orthorhombic AlLuO$_3$, point defect S$_{i}$ by r²SCAN, against HSE06's band edges -> donor ionization energy 5.03 eV, acceptor level above the VBM 4.24 eV, energy separation between the deepest defect level and the nearest band edge 3.51 eV
Sn$_2$RuCa (Cmcm) by r²SCAN -> magnetization M 0.00 μ_B/atom
Li2CuW2O8 (P-1) by r²SCAN+U -> site magnetic moment (max.) 0.73 μB, magnetisation μ$_{0M}$ 0.00 T, energy of the lowest non-ferromagnetic order relative to the ferromagnetic state -1 meV per magnetic atom; vs observed: ordered moment 0.65 μB (for Cu, 1.5 K, neutron powder diffraction)
Cu$_3$MgSc$_2$ (P$\bar{3}$m1) by r²SCAN -> ρ$_{calc}$ 5.16 g cm⁻³, energy above the convex hull of competing phases 11 meV/atom, cohesive energy per atom 3.79 eV per atom, D(E$_F$) 0.60 per eV per atom